Simulation summary

Calculations on trigonal AgSbI₄ in No. 156 with PBE+D3(BJ) yield a formation energy of -0.40 eV per atom.
Calculations on 2H-YCuO2 in P63/mmc (at 6 GPa) with DFT-PBE yield a unit-cell edge length a of 3.481 Å, a unit cell dimension c of 11.36 Å, a density of 5.138 g/cm3, a ⟨dNN⟩ of 1.924 Å, a smallest first-neighbour distance of oxygen of 1.812 Å and a longest O–X distance (X = first-shell neighbor) of 1.812 Å. In experiments on YCuO2 (P63/mmc) at ambient pressure, a = 3.522, c = 11.42 Å (powder).
With PBE+D3(BJ), we obtain for orthorhombic ordered Mo₀.₂₅W₀.₇₅S₂ in No. 44 (-1.6% (001) biaxial strain) a unit-cell edge length a of 3.102 Å, a b of 23.84 Å, a unit cell dimension c of 5.484 Å, a density of 7.402 g/cm3, a ⟨dNN⟩ of 2.395 Å and a smallest first-neighbour distance of molybdenum of 2.391 Å.
With revTPSS, we obtain for rhombohedral AlGa₃InSb₅ in No. 160 a volume of 30.2 Å³/atom.